CrTe3 [R-3] by r²SCAN+rVV10 → theoretical band gap 0.00 eV [measured: CrTe3 (P21/c): band gap = 0.9 eV (monolayer, film, approximate, MBE-grown)]
orthorhombic Ba<sub>2</sub>Mn<sub>3</sub>AsP<sub>3</sub> [No. 44] by DFT-r2SCAN → D<sub>calc</sub> 4.95 g/cc, signed distance to the hull of all other phases (positive above) 13 meV atom⁻¹, cohesive energy 4.00 eV/atom
tetragonal Sc-Co-Al compound Sc<sub>3</sub>Co<sub>4</sub>Al [No. 139] by DFT-r2SCAN → energy advantage of parallel spin alignment over the best alternative arrangement -64 meV per magnetic atom
neodymium tin arsenide NdSn4As5 [R-3m, rhombohedral] by DFT-r2SCAN → D<sub>calc</sub> 6.64 g/cc, signed distance to the hull of all other phases (positive above) 83 meV atom⁻¹, density of states at the Fermi level 0.19 per eV per atom
Na2Cu(OH)4 [P21/c] by DFT-r2SCAN → current spin polarization P (maximized over direction) 0.0 %, max. AM spin splitting 0.00 eV, average AM spin splitting 0.000 eV, stabilization energy of the best altermagnetic state over the best non-altermagnetic state -0.2 meV per magnetic atom
tetragonal iron sulfide FeS [No. 119] by DFT-r2SCAN → D<sub>calc</sub> 3.87 g/cc, signed distance to the hull of all other phases (positive above) 52 meV atom⁻¹, cohesive energy 4.31 eV/atom [measured: FeS (NiAs type, P63/mmc): cohesive energy = 4.14 eV per atom; FeS (P-62c): density = 4.76 g/cm³ (given as specific gravity)]
cubic Ba<sub>2</sub>NiPoO<sub>6</sub> [No. 225] by PBE0 → theoretical band gap 1.72 eV
BeB2C2 [Imm2] by DFT-r2SCAN → D<sub>calc</sub> 2.31 g/cc, cohesive energy 6.39 eV/atom
tetragonal LiBO<sub>2</sub> [No. 122] by DFT-PBEsol → volume per atom 7.2 Å3/atom [measured: LiBO2 (P21/c): volume = 9.26 Å³/atom (diffraction)]
orthorhombic Sm-Ni-Zn compound Sm<sub>2</sub>Ni<sub>2</sub>Zn [No. 71] by DFT-PBE (remark: 4f moments left out) → net magnetization 0.00 Bohr magnetons per atom
trigonal potassium vanadium oxide K<sub>3</sub>V<sub>5</sub>O<sub>14</sub> [No. 157] by r²SCAN+U → theoretical direct gap E<sub>g</sub>^dir 2.57 eV
Li2CoGeO4 [Pmn21] by r²SCAN+U → maximum local moment m<sub>max</sub> 2.51 μB, spontaneous magnetization 0.00 T, energy advantage of parallel spin alignment over the best alternative arrangement -4 meV per magnetic atom
CrCu2ZnGa2 [P4/mmm] by DFT-r2SCAN → compression modulus 113 GPa
ThCuPO [P4/nmm] by r²SCAN+rVV10 → formation energy -2.21 eV/atom
DyVO4 [I41/amd] by DFT-r2SCAN (remark: 4f levels left out) → theoretical direct gap E<sub>g</sub>^dir 3.34 eV [measured: band gap = 3.65 eV (powder, diffuse reflectance)]
rhombohedral barium gadolinium oxide Ba<sub>7</sub>Gd<sub>2</sub>O<sub>10</sub> [No. 166] by DFT-HSE06 → net magnetization 0.00 Bohr magnetons per atom
orthorhombic cesium gold arsenide Cs<sub>3</sub>Au<sub>3</sub>As<sub>2</sub> [No. 63] by DFT-r2SCAN → volume per atom 35.2 Å3/atom
monoclinic rubidium manganese chloride RbMnCl<sub>4</sub> [No. 6] by DFT-PBE → theoretical band gap 0.31 eV
Th2Se3S [Pmc21] by r²SCAN+rVV10 → volume per atom 24.5 Å3/atom
TlSbTe2 [R-3m] by DFT-HSE06 → theoretical direct gap E<sub>g</sub>^dir 0.47 eV
LiNi2Ga4 [P4/mmm] by DFT-r2SCAN → D<sub>calc</sub> 7.09 g/cc, signed distance to the hull of all other phases (positive above) 34 meV atom⁻¹, cohesive energy 3.55 eV/atom, density of states at the Fermi level 0.32 per eV per atom
TmAgTe2 [R3m] by r²SCAN+rVV10 (remark: 4f moments left out) → net magnetization 0.00 Bohr magnetons per atom
monoclinic cesium copper oxide Cs<sub>3</sub>Cu<sub>6</sub>O<sub>8</sub> [No. 10] by DFT-r2SCAN → theoretical band gap 0.56 eV
rhombohedral Ce-Sm-Rh-In compound CeSmRh<sub>4</sub>In<sub>2</sub> [No. 166] by DFT-PBE → volume per atom 19.1 Å3/atom
hexagonal gadolinium rhenium boride GdRe<sub>3</sub>B<sub>2</sub> [No. 191] by DFT-r2SCAN → D<sub>calc</sub> 14.70 g/cc, cohesive energy 6.68 eV/atom, density of states at the Fermi level 0.65 per eV per atom
Rb2PtBr5 [I4/mmm] by HSEsol → formation energy -1.20 eV/atom
orthorhombic potassium chromium fluoride KCr<sub>2</sub>F<sub>6</sub> [No. 19] by r²SCAN+U → volume per atom 16.4 Å3/atom
hexagonal potassium sodium zinc antimonide KNa<sub>2</sub>Zn<sub>3</sub>Sb<sub>3</sub> [No. 187] by HSEsol → volume per atom 28.3 Å3/atom
VF2 [P21212] by r²SCAN+U → formation energy -2.98 eV/atom
trigonal calcium uranium tantalum oxide Ca<sub>4</sub>UTaO<sub>9</sub> [No. 158] by DFT-r2SCAN → D<sub>calc</sub> 5.64 g/cc, cohesive energy 6.53 eV/atom
cubic cesium tin iodide Cs<sub>2</sub>SnI<sub>6</sub> [No. 225] by DFT-HSE06 → theoretical band gap 0.96 eV
monoclinic Sr<sub>2</sub>Ge<sub>2</sub>F [No. 12] by DFT-r2SCAN → net magnetization 0.00 Bohr magnetons per atom